Computed values

TiSi2O6 [C2, #5], (001) biaxial strain, ε = +1.5% by DFT (PBE) (remark: doubtful) -> electron band mass 4.31 mₑ
MgCo6Ga6 [P6/mmm] by PET-OMat-S (machine-learned potential) -> lowest q = 0 optical phonon frequency ν_opt (minus sign if imaginary) 41.06 cm^-1
La3ScIn4 [I4mm, #107] by SevenNet-0 (machine-learned potential) -> second-order elastic constant C44 10.23 GPa
Fe3Ni5Zn2 [P4/mmm], +1.5% biaxial strain in the (001) plane by DFT (PBE) -> average volume per atom 12 Å^3/atom
HfTi4N5 [I4/m, #87], -2.4% axial strain in the [100] direction by DFT (PBEsol) -> calculated energy gap 0.0 eV
CdSnO3 [C2/m, #12] by DFT (PBEsol) -> calculated density 6.802 g/cm^3, average nearest-neighbour interatomic distance 2.052 Å, cell parameter a 11.89 Å, lattice parameter b 3.244 Å, c-axis length 7.376 Å, ∠(a, c) of the conventional cell 106.7 deg [measured: CdSnO3 (perovskite type, Pnma): density 7.615 g/cm³ (X-ray cell volume)]
NiPd [R-3m, #166], using the NiFe cell parameters by DFT (PBEsol) -> near-Fermi-level density of states (DOS, window half-width ≈ 0.2 eV) 1.383 states/eV per atom, Fermi velocity averaged over the Fermi surface 3.494 10⁵ m/s, spin polarization P close to the Fermi level -67.82 %, largest on-site spin moment 0.754 Bohr magnetons
LaLuTi2O6 [I-42m] by DFT (PBEsol) -> near-Fermi-level density of states (DOS, window half-width ≈ 0.2 eV) 0.567 states/eV per atom
Sr2TiCrO6 [P4/mmm, #123] by MACE-MPA-0 (machine-learned potential) (remark: without LO-TO splitting) -> highest Γ-point phonon frequency 597 cm^-1
wurtzite ZnS by DFT (PBE) -> harmonic mean of the directional hole effective masses 0.449 mₑ [measured: hole mass 0.49 m_e (in the basal plane, top)]
NiPtAg2Cu4 [P4/mmm] by PW91 -> calculated energy gap 0.0 eV
Ge2N2O [Cmc21, #36], +1.2% axial strain in the [001] direction by DFT (PBE) -> electron band mass 0.31 mₑ